Computed values

| crystal | symmetry | method | remark | result | experimental value |
|---|---|---|---|---|---|
| brownmillerite Sr2Fe2O5 | Ima2, #46 | r2SCAN+U+rVV10 | - | maximum local magnetic moment 3.89 Bohr magnetons; μ_0M_s 0.00 T; magnetic energy difference ΔE = E_other − E_FM (lowest-energy other order) -242 meV per magnetic atom | Sr2Fe2O5 (Pnma): ordered moment 4.5 μB (for Fe, 77 K) |
| MnGe2Se4 | R-3m, #166 | DFT (r2SCAN) | - | maximum local magnetic moment 3.85 Bohr magnetons; μ_0M_s 0.00 T; absolute DOS spin polarization at E_F 0.00 %; magnetic energy difference ΔE = E_other − E_FM (lowest-energy other order) -35 meV per magnetic atom | - |
| Ti5Bi | Cmmm, #65 | r2SCAN+rVV10 | - | maximum local magnetic moment 1.21 Bohr magnetons; μ_0M_s 0.00 T; absolute DOS spin polarization at E_F 0.00 %; magnetic energy difference ΔE = E_other − E_FM (lowest-energy other order) -48 meV per magnetic atom | - |
| CuMn2(PO4)2 | P-1, #2 | r2SCAN+U | - | maximum local magnetic moment 4.19 Bohr magnetons; μ_0M_s 0.68 T; magnetic energy difference ΔE = E_other − E_FM (lowest-energy other order) -28 meV per magnetic atom | - |
| Ag2MnSnS4 | Pmn21 | DFT (r2SCAN) | - | maximum local magnetic moment 4.18 Bohr magnetons; μ_0M_s 0.00 T; magnetic energy difference ΔE = E_other − E_FM (lowest-energy other order) -7 meV per magnetic atom | - |
| CeCdTl | P6_3/mmc, #194 | DFT (r2SCAN) | - | maximum local magnetic moment 1.26 Bohr magnetons; μ_0M_s 0.00 T; absolute DOS spin polarization at E_F 0.00 %; magnetic energy difference ΔE = E_other − E_FM (lowest-energy other order) -8 meV per magnetic atom | - |
| fcc Fe23B6 | - | DFT (r2SCAN) | - | maximum local magnetic moment 3.08 Bohr magnetons; μ_0M_s 2.21 T; absolute DOS spin polarization at E_F 37 %; magnetic energy difference ΔE = E_other − E_FM (lowest-energy other order) 51 meV per magnetic atom | saturation magnetisation 1.7 T (298 K) |
| Mg2VO3 | P-3m1, #164 | r2SCANh | - | maximum local magnetic moment 2.16 Bohr magnetons; μ_0M_s 0.00 T; magnetic energy difference ΔE = E_other − E_FM (lowest-energy other order) -299 meV per magnetic atom | - |
| perovskite MnVO3 | Pnma, #62 | r2SCAN+U | - | maximum local magnetic moment 4.14 Bohr magnetons; μ_0M_s 0.00 T; magnetic energy difference ΔE = E_other − E_FM (lowest-energy other order) -10 meV per magnetic atom | - |
| CaLaFeSnO6 | Pc, #7 | r2SCAN+U | - | maximum local magnetic moment 4.01 Bohr magnetons; μ_0M_s 0.00 T; magnetic energy difference ΔE = E_other − E_FM (lowest-energy other order) -20 meV per magnetic atom | - |
| KNdMnWO6 | P2_1, #4 | r2SCAN+U | 4f moments left out | maximum local magnetic moment 4.17 Bohr magnetons; μ_0M_s 0.00 T; magnetic energy difference ΔE = E_other − E_FM (lowest-energy other order) -4 meV per magnetic atom | - |
| Cs5Bi2 | Ibam | DFT (r2SCAN) | - | maximum local magnetic moment 0.33 Bohr magnetons; μ_0M_s 0.03 T; absolute DOS spin polarization at E_F 99 %; magnetic energy difference ΔE = E_other − E_FM (lowest-energy other order) 6 meV per magnetic atom | - |
| gadolinium aluminum garnet (Gd3Al5O12) | - | DFT (r2SCAN) | the magnetic order is undecided | maximum local magnetic moment 6.87 Bohr magnetons; μ_0M_s 0.00 T; magnetic energy difference ΔE = E_other − E_FM (lowest-energy other order) -1 meV per magnetic atom | - |
| orthorhombic BiCrO3 | - | r2SCAN+U | - | maximum local magnetic moment 2.41 Bohr magnetons; μ_0M_s 0.00 T; magnetic energy difference ΔE = E_other − E_FM (lowest-energy other order) -30 meV per magnetic atom | BiCrO3 (C2/c): saturation moment per atom 0.01 μB (in a saturating field, approximate weak net moment of antiferromagnet, below 120 K); BiCrO3 (C2/c): ordered moment 2.55 μB (for Cr, by neutron diffraction) |
| Sr2ZnIrO6 | I4/m, #87 | DFT (r2SCAN) | - | maximum local magnetic moment 1.15 Bohr magnetons; μ_0M_s 0.00 T; magnetic energy difference ΔE = E_other − E_FM (lowest-energy other order) -50 meV per magnetic atom | - |
| Ti2O3 | C2/c, #15 | r2SCAN+U | the magnetic order is undecided | maximum local magnetic moment 0.64 Bohr magnetons; μ_0M_s 0.00 T | - |
| full-Heusler Ru2VSi | - | DFT (r2SCAN) | the magnetic order is undecided | maximum local magnetic moment 0.94 Bohr magnetons; μ_0M_s 0.00 T; absolute DOS spin polarization at E_F 0.00 %; magnetic energy difference ΔE = E_other − E_FM (lowest-energy other order) -3 meV per magnetic atom | - |
| Ni2MnAl | Fm-3m, #225 | DFT (r2SCAN) | - | maximum local magnetic moment 3.63 Bohr magnetons; μ_0M_s 1.16 T; absolute DOS spin polarization at E_F 56 %; magnetic energy difference ΔE = E_other − E_FM (lowest-energy other order) 48 meV per magnetic atom | - |
| YCoGa2 | Cmmm, #65 | DFT (r2SCAN) | - | maximum local magnetic moment 1.22 Bohr magnetons; μ_0M_s 0.00 T; absolute DOS spin polarization at E_F 0.00 %; magnetic energy difference ΔE = E_other − E_FM (lowest-energy other order) -66 meV per magnetic atom | - |
| BaNiN | Pnma, #62 | DFT (r2SCAN) | - | maximum local magnetic moment 0.49 Bohr magnetons; μ_0M_s 0.00 T; absolute DOS spin polarization at E_F 0.00 %; magnetic energy difference ΔE = E_other − E_FM (lowest-energy other order) -23 meV per magnetic atom | - |
| Ti2Ta5 | I4/mmm, #139 | DFT (r2SCAN) | - | maximum local magnetic moment 0.85 Bohr magnetons; μ_0M_s 0.00 T; absolute DOS spin polarization at E_F 0.00 %; magnetic energy difference ΔE = E_other − E_FM (lowest-energy other order) -24 meV per magnetic atom | - |
| MnIrO4 | I4_1md, #109 | DFT (r2SCAN) | - | maximum local magnetic moment 2.43 Bohr magnetons; μ_0M_s 0.00 T; magnetic energy difference ΔE = E_other − E_FM (lowest-energy other order) -30 meV per magnetic atom | - |
| Fe3Si | Fm-3m | DFT (r2SCAN) | - | maximum local magnetic moment 2.65 Bohr magnetons; μ_0M_s 1.72 T; absolute DOS spin polarization at E_F 40 %; magnetic energy difference ΔE = E_other − E_FM (lowest-energy other order) 80 meV per magnetic atom | ordered moment 1.2 μB (for Fe), saturation magnetisation 1.24 T |
| TiMo(PO4)3 | R3c | DFT (r2SCAN) | the magnetic order is undecided | maximum local magnetic moment 0.53 Bohr magnetons; μ_0M_s 0.05 T; magnetic energy difference ΔE = E_other − E_FM (lowest-energy other order) 0.0 meV per magnetic atom | - |
| GdIrGa5 | P4/mmm, #123 | DFT (r2SCAN) | - | maximum local magnetic moment 7.08 Bohr magnetons; μ_0M_s 0.00 T; absolute DOS spin polarization at E_F 0.00 %; magnetic energy difference ΔE = E_other − E_FM (lowest-energy other order) -24 meV per magnetic atom | - |
| SmCrS3 | Pnma, #62 | r2SCAN+rVV10 | 4f moments left out | maximum local magnetic moment 2.68 Bohr magnetons; μ_0M_s 0.00 T; magnetic energy difference ΔE = E_other − E_FM (lowest-energy other order) -27 meV per magnetic atom | - |
| NaSr7Ru2O12 | R32, #155 | DFT (r2SCAN) | - | maximum local magnetic moment 1.34 Bohr magnetons; μ_0M_s 0.00 T; absolute DOS spin polarization at E_F 0.00 %; magnetic energy difference ΔE = E_other − E_FM (lowest-energy other order) -7 meV per magnetic atom | - |
| La2Ni2O5 | C2/c, #15 | r2SCAN+U | - | maximum local magnetic moment 1.62 Bohr magnetons; μ_0M_s 0.00 T; magnetic energy difference ΔE = E_other − E_FM (lowest-energy other order) -25 meV per magnetic atom | - |
| ScZr2In | I4/mmm, #139 | r2SCAN+rVV10 | - | maximum local magnetic moment 0.26 Bohr magnetons; μ_0M_s 0.00 T; absolute DOS spin polarization at E_F 0.00 %; magnetic energy difference ΔE = E_other − E_FM (lowest-energy other order) -14 meV per magnetic atom | - |
| Zr2TcCo | Fm-3m, #225 | DFT (r2SCAN) | - | maximum local magnetic moment 1.37 Bohr magnetons; μ_0M_s 0.00 T; absolute DOS spin polarization at E_F 0.00 %; magnetic energy difference ΔE = E_other − E_FM (lowest-energy other order) -62 meV per magnetic atom | - |
| Li3Mn3Ti2O10 | P-1 | r2SCAN+U | - | maximum local magnetic moment 3.29 Bohr magnetons; μ_0M_s 0.00 T; magnetic energy difference ΔE = E_other − E_FM (lowest-energy other order) -22 meV per magnetic atom | - |
| Mg2CoIr5B2 | P4/mbm, #127 | DFT (r2SCAN) | - | maximum local magnetic moment 2.30 Bohr magnetons; μ_0M_s 0.00 T; absolute DOS spin polarization at E_F 0.00 %; magnetic energy difference ΔE = E_other − E_FM (lowest-energy other order) -22 meV per magnetic atom | - |